orthorhombic distrontium cerate(100) surface (No. 55), film thickness 9.1 Å | HSE | ionization potential: 5.83 eV
Mg$_{2}$Al$_{2}$S$_{2}$Se$_{3}$, neutral Se vacancy defect (6-fold site) in a sheet, periodic cell with 36 atoms | GAM | ionization potential: 3.12 eV
Lu6Al2N (Fm-3m) | GGA-PBEsol | N(E) within ~0.4 eV of E$_{F}$: 0.703 states/eV per atom | shear modulus (VRH average): 51.59 GPa | isotropic Young's modulus in the Voigt–Reuss–Hill (VRH) scheme: 125.7 GPa | elastic stiffness coefficient c$_{11}$: 131.5 GPa | elastic stiffness coefficient c$_{12}$: 45.99 GPa | elastic stiffness coefficient c$_{44}$: 58.50 GPa
tetragonal Ca$_{2}$La$_{2}$Ru (No. 123) | HSE | N(E) within ~0.4 eV of E$_{F}$: 0.748 states/eV per atom
MnP-type nickel germanide | r²SCAN | atomic volume: 13.3 Å³ per atom [experiment: volume = 13.40 Å³/atom (diffraction)]
MgTl2SiSe4 (I-42m) | PET-MAD-S 1.6 (machine-learned potential) | lowest zone-center optical phonon frequency (negative if imaginary): 12.00 cm⁻¹
tetragonal TaVMo$_{6}$ (No. 123), Hf at the Ta position, 1 out of 4 | r²SCAN | ΔE$_{sub}$: 0.45 eV
HfTi3C2N2 (P4/mmm) | r²SCAN | N(E) within ~0.4 eV of E$_{F}$: 0.303 states/eV per atom
cubic Pt$_{7}$Cu (No. 225), Na at the Pt position (next to 12 Pt), 1 out of 28 | GGA-PBEsol | N(E) within ~0.4 eV of E$_{F}$: 1.088 states/eV per atom
monoclinic CsAgPSe$_{3}$ (No. 14), Sb at the P position, 1 out of 4 | r2SCANh | calculated maximum gap around the Fermi energy: 2.092 eV | calculated E$_{gap}$ (HOMO-LUMO): 2.092 eV [experiment: undoped CsAgPSe3 (P21/c): band gap = 2.55 eV (powder, 295 K, diffuse reflectance)]
rhombohedral potassium trifluorostannate(II) (No. 148), (10$\bar{1}$1) slab, film thickness 10.7 Å | HISS | ionization potential: 6.17 eV
Ta4Cr3 (P6/mmm), neutral Ta vacancy (15-fold site), 28-atom cell, Cr-rich | SevenNet-l3i5 (machine-learned potential) | defect formation enthalpy ΔH$_{f}$: 3.23 eV